Computed values

Compound & Space group & Case & Theory & Remark & Result & lab value \\
\hline
rhombohedral Br6 Cu2 Sn1 & #148 & - & r2SCAN+D3(BJ) & doubtful & hole mass (harmonic mean over directions) 2.878 m_e & - \\
monoclinic O4 Sc1 V1 & #15 & Ge$_{V}$, substituted fraction x = 1/4 & r²SCAN & - & net spin moment of the cell 0.999 μB; largest spin moment on one atom 0.116 μB & - \\
YRh2B2C & I4/mmm & (100) surface, 5.6 Å film & rev-vdW-DF2 & doubtful: it includes the strain energy of another functional's geometry & surface energy 2.23 J/m² & - \\
monoclinic Cl9 Cs4 In2 Se1 & #8 & two widely spaced dopants & SCAN0 & doubtful: it includes the strain energy of another functional's geometry & interaction energy of the pair (negative for attraction) -0.702 eV & - \\
cubic Au2 In1 Th1 (110) surface & #225 & 12.5-Å-thick slab & HSE06 & - & calculated band gap 0.00 eV & - \\
trigonal Mg1 Ni2 Si2 Y1 (11$\bar{2}$0) surface & #164 & 4.0-Å-thick slab & MGGAC & - & work function 3.93 eV & - \\
Ti4Sb4TeSe3 & C2 & - & PBEsol & - & volume 20.9 Å³ per atom & - \\
tetragonal Hf1 O6 Pb2 Ru1 & #87 & - & PBEsol & - & magnetic moment 0.20 μB per atom & - \\
tetragonal Nb4 O5 (001) surface & #137 & 4.8-Å-thick slab & r²SCAN & - & work function 4.20 eV & - \\
orthorhombic C3 Si2 Ta1 (110) surface & #36 & 14.7-Å-thick slab & r2SCAN+SOC & - & density of states within about 0.2 eV of the Fermi level 0.299 states/eV per atom & - \\
Ir4Ni5 & I4/mmm & (100) surface, 7.8 Å film & HSE06 & - & density of states within about 0.2 eV of the Fermi level 0.469 states/eV per atom; spin polarisation near the Fermi level 6.13 %; largest spin moment on one atom 1.196 μB & - \\
tetragonal Co1 Pt2 (110) surface & #139 & 9.6-Å-thick slab & HSE03 & - & density of states within about 0.2 eV of the Fermi level 0.334 states/eV per atom; spin polarisation near the Fermi level -14.77 %; largest spin moment on one atom 2.596 μB & - \\
tetragonal Hf1 In1 Pt1 Rh1 (100) surface & #119 & 8.4-Å-thick slab & v2-sregTM & - & calculated band gap 0.00 eV & - \\
Hf4Pd2Ag3Au3 & I4mm & - & optPBE-vdW & - & calculated band gap 0.00 eV & - \\
Cd4ZnSeTe4 & Cm & neutral Te vacancy (site 4 of 4), 30-atom cell, from the pure elements & PBEsol+D3(BJ) & doubtful: it includes the strain energy of another functional's geometry & formation energy 2.84 eV & - \\
tetragonal Ca4 Sr3 Zn1 (110) surface & #123 & 5.5-Å-thick slab & r²SCAN & - & work function 2.62 eV & - \\
monoclinic C3 Si1 Ta2 W2 (010) surface & #12 & 4.6-Å-thick slab & HSE12s & - & work function 4.56 eV & - \\
hexagonal Cu1 Ge1 La3 S7 & #173 & Bi$_{S}$ (site 2 of 3), substituted fraction x = 1/14 & PBEsol & - & substitution energy 4.07 eV & - \\
tetragonal Co1 Hf5 Zn4 & #123 & - & PBEsol & without LO-TO splitting & highest zone-center phonon 181 cm⁻¹ & - \\
tetragonal Ba3 Ge1 O1 & #140 & - & HSE06 & - & calculated band gap 0.31 eV & Ba3 Ge1 O1 (Pnma): optical gap = 0.58 eV (at an unstated temperature, by diffuse reflectance, on a polycrystal) \\
tetragonal SiS2 & I-42d & - & HSE06 & - & formation energy -0.70 eV per atom & SiS2 (Ibam): formation enthalpy = -250.6 kJ/mol (298 K) \\
Zr3Mn3Ir3SiGe2 & Imm2 & - & r²SCAN & - & formation energy -0.42 eV per atom & - \\
triclinic Br2 Nb1 O1 & #2 & 2D sheet, 1-layer & r²SCAN & - & ionization energy 5.97 eV & - \\
monoclinic Cd5 Pb1 S3 Te3 & #8 & Pb$_{Cd}^{0}$ (site 4 of 5), supercell size: 36 atoms, reference: pure elements & MACE-MPA-0+D3(BJ) (machine-learned potential) & - & formation energy 0.54 eV & - \\